DFT results

| crystal | space group | system | functional | remark | result | experiment |
|---|---|---|---|---|---|---|
| cubic HfPtRhIn | F-43m | - | HISS | - | computed band gap 0.00 eV | - |
| tetragonal LuZrTi2P2 | I4mm | -1.5% biaxial strain in the (001) plane | r2SCAN | - | computed band gap 0.00 eV | - |
| monoclinic TiSn3Te3S5 | Pm | - | rVV10 | - | mean atomic volume 27.0 Å³/atom | - |
| AgIn3Sb2Te2 | P-4m2 | +2% biaxial strain in the (001) plane | PET-OMAD-S+D3(BJ) (machine-learned potential) | without LO-TO splitting | highest phonon wavenumber at q = 0 (without LO–TO splitting) 183 1/cm | - |
| cubic AuZn | P2_13 | - | PBEsol | - | bulk resistivity at room temperature 11.8 uOhm cm | AuZn (Pm-3m): resistivity = 7.9 μΩ cm (298 K) |
| rhombohedral GeSi3C3Sn | R3m | - | r2SCAN | - | mean atomic volume 14.0 Å³/atom | - |
| monoclinic Rb2NaGaI4 | P2/m | at 2 GPa | r2SCAN+SOC | - | computed smallest direct gap 3.273 eV | - |
| Zr8LiPdAg2 | I4/mmm | +3% shear strain between [100] and [001] | HSE06 | - | computed band gap 0.00 eV | - |
| rhombohedral Pt3Cu2 | R-3m | - | mBEEF | - | heat of formation -0.17 eV atom⁻¹ | - |
| orthorhombic HCl | - | at 1 GPa | LDA | without LO-TO splitting | highest phonon wavenumber at q = 0 (without LO–TO splitting) 1760 1/cm | HCl (Cmc21) at ambient pressure: highest zone-centre phonon = 2748 cm⁻¹ (77 K, vibrational spectroscopy) |
| Zn6SeSTe4 | I222 | - | LDA | doubtful: the gap is so narrow that the bands may be crossed or inverted | computed smallest direct gap 0.241 eV | - |
| trigonal Be6S5O | P31m | - | DD-r2SCANH | - | computed band gap 5.16 eV | - |
| monoclinic Na2K3Br5 | C2/m | on the lattice of Na2Tl3Br5 | HSE12s | - | computed smallest direct gap 5.396 eV | - |
| Hf4W | I4/m | - | vdW-DF3-opt1 | - | mean atomic volume 20.2 Å³/atom | - |
| VWIrNi | Pmmm | - | HSE06 | - | computed band gap 0.00 eV | - |
| ZnCN2 | I-42d | - | vdW-DF2 | - | computed smallest direct gap 3.419 eV | - |
| tetragonal Sr2Ag | I4/mcm | - | rev-vdW-DF2 | - | computed band gap 0.00 eV | - |
| orthorhombic WAlSe4 | Cmmm | - | r2SCAN | - | min. optical phonon freq. at Γ (imag. as negative) -103.5 1/cm | - |
| monoclinic In2GaAlP4 | Cm | -1.2% biaxial strain in the (100) plane | PBEsol | - | computed band gap 1.12 eV | unstrained Al0.25Ga0.25In0.5P (alloy, F-43m): band gap = 2.25 eV (disordered alloy, at direct-indirect crossover composition) |
| tetragonal CaAl2Te4 | P4/nbm | +1% biaxial strain in the (001) plane | PBEsol | doubtful | static dielectric constant κ 14.2 | - |
| K2CaHfS4 | P2/m | - | vdW-DF2 | - | min. optical phonon freq. at Γ (imag. as negative) -25.17 1/cm | - |
| half-Heusler TiRhSb | - | - | r2SCAN | without LO-TO splitting | highest phonon wavenumber at q = 0 (without LO–TO splitting) 231 1/cm | - |
| orthorhombic MgZnS2 | Pna2_1 | +1% biaxial strain in the (001) plane | r2SCAN | - | static dielectric constant κ 7.5 | - |
| BaZnGe | P63/mmc | +1.6% biaxial strain in the (0001) plane | optB88-vdW | - | DOS within ~0.2 eV of E_F 0.226 states/eV per atom | - |
| AgIrS2 | R-3m | - | MACE-MPA-0+D3(BJ) (machine-learned potential) | - | heat of formation -0.22 eV atom⁻¹ | - |
| V5Co | P2/m | - | HSEsol | - | mean atomic volume 12.0 Å³/atom | - |
| tetragonal AgHg2GaS4 | I-42m | - | LDA | - | heat of formation -0.44 eV atom⁻¹ | - |
| tetragonal FePt2In | P4/mmm | - | WC | not the ground state; doubtful: it includes the strain energy of another functional's geometry | heat of formation -0.25 eV atom⁻¹ | - |
| orthorhombic WRh2Cu | Fmmm | - | PBEsol+DMFT | - | largest persistent d-electron local moment in the paramagnet 0.039 Bohr magnetons; highest instantaneous on-site magnetic moment of the d electrons 1.245 Bohr magnetons; quasiparticle mass enhancement 1/Z 1.060 | - |
| CsAgBr2 | R-3m | - | r2SCAN+rVV10+SOC | - | heat of formation -1.32 eV atom⁻¹ | - |
| trigonal CaScCu2Ga2 | P-3m1 | - | HSE12 | - | B_0 66 GPa | - |
| cubic HfFeIrAl | F-43m | on the lattice of HfFeIrIn | revTPSS | - | maximum atom-resolved spin moment 0.000 Bohr magnetons | - |